Calculated properties

Compound	Symmetry	System	Functional	Remark	Result	measured
ordered Sc₀.₂₅In₀.₅Al₀.₂₅N	P2/m	S incorporated on the N sublattice (next to 2 Al, 3 In and 1 Sc), 1 out of 16	HSE06	-	calculated widest gap near the Fermi level 1.329 eV; calculated gap between filled and empty levels 0.000 eV	-
scandium indium aluminum nitride (Sc₃InAl₃N₇)	Cm	neutral Al-site vacancy (site 3 of 3), 42 atoms per supercell	HSE06	doubtful: the moment doesn't fit the electron count, so bands are partly filled on this k-mesh	calculated widest gap near the Fermi level 2.149 eV; calculated gap between filled and empty levels 0.000 eV; net spin moment of the cell 2.75 μB; largest spin moment on one atom 0.458 μB	-
Rb2LiInF6	Fm-3m	Tl substituting for Rb, 1 in 8	HISS	-	calculated widest gap near the Fermi level 7.164 eV; calculated gap between filled and empty levels 7.164 eV	-
laurionite-type HPbOI	-	-	HSE06	-	calculated widest gap near the Fermi level 3.698 eV; calculated gap between filled and empty levels 3.698 eV	-
Cd₄Zn₃S₆Se	R3m	neutral S-site vacancy (site 6 of 6), 42 atoms per supercell	HSE06	-	calculated widest gap near the Fermi level 1.851 eV; calculated gap between filled and empty levels 1.851 eV	-
Ba2ZnSi2O7	C2/c	-	HSE06	-	calculated widest gap near the Fermi level 5.890 eV; calculated gap between filled and empty levels 5.890 eV	-
B₃P₂As	Pmm2	neutral As-on-B antisite (site 3 of 4), 24 atoms per supercell	r²SCAN	-	calculated widest gap near the Fermi level 0.240 eV; calculated gap between filled and empty levels 0.000 eV	-
Rb2ZrCl2I4	C2/m	-	PBEsol	-	calculated widest gap near the Fermi level 1.885 eV; calculated gap between filled and empty levels 1.885 eV	-
potassium hexafluorouranate(IV) (K₂UF₆)	P6̄2m	-	HISS	doubtful	calculated widest gap near the Fermi level 5.288 eV	-
In2SSe2	I41md	-	HSE06	-	calculated widest gap near the Fermi level 2.337 eV; calculated gap between filled and empty levels 2.337 eV	-
Li2ZnSnS4	Pc	Na substituting for Li (site 1 of 2), 1 in 8	PBEsol	-	calculated widest gap near the Fermi level 2.170 eV; calculated gap between filled and empty levels 2.170 eV	undoped Li2ZnSnS4 (Pc): band gap 2.87 eV (powder, diffuse reflectance)
indium gallium aluminum phosphide (InGa₄AlP₆)	Pmm2	-	HSE06	-	calculated widest gap near the Fermi level 2.196 eV; calculated gap between filled and empty levels 2.196 eV	-
magnesium orthosilicate (Mg₂SiO₄)	Fd3̄m	As incorporated on the Si sublattice, 1 out of 8	HSE06	-	calculated widest gap near the Fermi level 3.205 eV; calculated gap between filled and empty levels 1.613 eV; net spin moment of the cell 1 μB; largest spin moment on one atom 0.193 μB	undoped Mg2SiO4 (forsterite, Pnma): band gap 8.8 eV (298 K, approximate value)
ordered Rb₀.₅K₁.₅AuP	Pm	Ba incorporated on the K sublattice (site 2 of 3), 1 out of 12	HSE06	-	calculated widest gap near the Fermi level 1.369 eV; calculated gap between filled and empty levels 0.000 eV	-
palladium tin selenide (PdSnSe₃)	C2/m	neutral Sn-site vacancy, 30 atoms per supercell	HSE06	doubtful	calculated widest gap near the Fermi level 0.516 eV; calculated gap between filled and empty levels 0.516 eV; net spin moment of the cell 2 μB	-
In₄N₃P	Pm	neutral P self-interstitial, 32 atoms per supercell	LDA	-	calculated widest gap near the Fermi level 0.320 eV; calculated gap between filled and empty levels 0.000 eV	-
β-lithium iron phosphate	-	neutral Fe-site vacancy, 28 atoms per supercell	HSE06	-	calculated widest gap near the Fermi level 1.362 eV; calculated gap between filled and empty levels 1.111 eV; net spin moment of the cell 14 μB; largest spin moment on one atom 4.212 μB	-
niobium vanadium oxide (NbVO₅)	C2	neutral vanadium-on-Nb antisite, 28 atoms per supercell	HSE06	-	calculated widest gap near the Fermi level 2.792 eV; calculated gap between filled and empty levels 2.792 eV	-
sodium iron selenide (Na₂FeSe₂)	Ibam	neutral Na-site vacancy, 30 atoms per supercell	HISS	not the ground state; doubtful: the cells may differ in a second way, such as a distortion that only some of them made, so their differences needn't come from the stated change	calculated widest gap near the Fermi level 2.013 eV; calculated gap between filled and empty levels 2.013 eV	-
CoAsO₄	Pnc2	Zn incorporated on the Co sublattice, 1 out of 4	HSE06	-	calculated widest gap near the Fermi level 2.146 eV; calculated gap between filled and empty levels 0.335 eV; net spin moment of the cell 1 μB; largest spin moment on one atom 0.229 μB	-
Cs₂LiCoC₆N₆	Fm3̄m	neutral N-site vacancy, 32 atoms per supercell	r²SCAN	-	calculated widest gap near the Fermi level 1.488 eV; calculated gap between filled and empty levels 0.885 eV	-
Ca2Mn2O2SSe	P1	Al substituting for Mn (9-fold site), 1 in 8	HSE06	-	calculated widest gap near the Fermi level 1.812 eV; calculated gap between filled and empty levels 1.012 eV; net spin moment of the cell 4 μB; largest spin moment on one atom 4.160 μB	-
cesium rhenium selenide (Cs₄Re₆Se₁₃)	C2/c	-	HISS	-	calculated widest gap near the Fermi level 2.227 eV; calculated gap between filled and empty levels 2.227 eV	-
coesite (silica)	C2/c	Bi incorporated on the Si sublattice (site 2 of 2), 1 out of 8	HSE12s	-	calculated widest gap near the Fermi level 4.056 eV; calculated gap between filled and empty levels 1.787 eV; net spin moment of the cell 1 μB; largest spin moment on one atom 0.268 μB	undoped SiO2 (α-quartz, P3121): band gap 8.9 eV